DFT results

[r²SCAN+rVV10] Ca4MgAl2Si3O14 (space group P1): volume = 12.5 Å³/atom
[r²SCAN] ordered Pd3Sb0.0625P0.9375 (space group Cm, #8), spin-paired calculation: volume = 14.8 Å³/atom
[r²SCAN] NdRhGe (space group Pnma): volume = 19.9 Å³/atom
[r²SCAN+rVV10] Y3C2 (space group Fddd): volume = 20.3 Å³/atom
[r²SCAN] CaO2 (space group Pa-3, #205): volume = 13.2 Å³/atom
[r²SCAN] Pr2CuAg (space group P4/mmm, #123): volume = 25.1 Å³/atom
[r²SCANh] Cu12NbO4(PO4)3 (space group P3m1, #156): volume = 11.8 Å³/atom
[r²SCAN] MnPt15Se16 (space group Fmm2, #42): volume = 21.7 Å³/atom
[MS2] SmPt4Al6 (space group P-6m2, #187): volume = 16.6 Å³/atom
[r²SCAN] Ca3Ni4Ge4 (space group Immm, #71): volume = 18.1 Å³/atom
[r²SCAN+rVV10] naldrettite (Pd2Sb): volume = 17.3 Å³/atom
[r²SCAN+rVV10] chalcopyrite CuInSe2 (space group I-42d): volume = 24.2 Å³/atom; vs lab value: volume 24.30 Å³/atom (293 K, diffraction)
[r²SCAN+rVV10] Mg4Hg11CoS16 (space group I-42m, #121): volume = 24.2 Å³/atom
[HSE] B1 MnO: volume = 10.8 Å³/atom; vs lab value: volume 11.02 Å³/atom (diffraction)
[r²SCAN+rVV10] TeO2 (space group P43212, #96): volume = 14.6 Å³/atom; vs lab value: volume 14.66 Å³/atom (diffraction)
[vdW-DF-cx] Hf8GeTe7Se32 (space group C2/m, #12): volume = 25.7 Å³/atom